First-principles data

PET-OMat-S (machine-learned potential) gives Ni₉Pt₂Pd [No. 123] (remark: without LO-TO splitting) a top optical phonon of 259 cm⁻¹. MACE-MPA-0 (machine-learned potential) predicts that WVO₅ [No. 107] (remark: without LO-TO splitting) has a top optical phonon of 914 cm⁻¹. r2SCAN+rVV10 gives Ni₃Pd₄ [No. 166] (+3% biaxial strain in the (0001) plane) a net moment of 0.6 μB per atom. DFT-PBE predicts that AuPt [No. 187] has a density of states within about 0.2 eV of the Fermi level of 0.528 states/eV per atom, a mean Fermi velocity of 6.779 10⁵ m/s, a shear modulus (Hill average) of 46.57 GPa, a Young's modulus (Hill average) of 129.0 GPa, an energy relative to the CuPt type structure of 18.64 meV/atom and a Poisson's ratio (Hill average) of 0.385. EAM (force field) gives NiCo₂Ag [No. 139] a bulk modulus of 147 GPa. Experimentally, Ta (Im-3m) has a volume of 18.06 Å³/atom (diffraction). RPBE predicts that Ta [Im-3m] has a volume of 19 Å³ per atom. GW (G₀W₀@PBE) gives CdI2-type hafnium disulphide (-1% biaxial strain in the (0001) plane) a computed smallest direct gap of 2.735 eV. GLLB-SC gives Al₂InN₃ [No. 156] (-4.5% biaxial strain in the (0001) plane, other dimensions held) a computed smallest direct gap of 2.202 eV. DFT-r2SCAN predicts that Pt₂NbTe₆ [No. 12] has a density of states within about 0.2 eV of the Fermi level of 0.659 states/eV per atom. PBE+D3(BJ) gives ordered W₀.₇₅Mo₀.₂₅Se₁.₅Te₀.₅ [No. 156] (-1.5% biaxial strain in the (0001) plane) a lattice constant a of 3.283 Å, a lattice constant c of 26.20 Å, a density of 9.343 g/cm³, a mean distance to the nearest neighbour of 2.560 Å, a shortest distance from W to its first shell of neighbours of 2.529 Å and a longest distance from W to its first shell of neighbours of 2.705 Å. As measured, CdCl2 (R-3m) has a volume of 24.94 Å³/atom (diffraction). PET-OMAD-S+D3(BJ) (machine-learned potential) predicts that cadmium(II) chloride (CdCl₂) [No. 225] has a volume of 22 Å³ per atom. WC predicts that NaCl-type lutetium bismuthide (remark: without LO-TO splitting) has a top optical phonon of 121 cm⁻¹.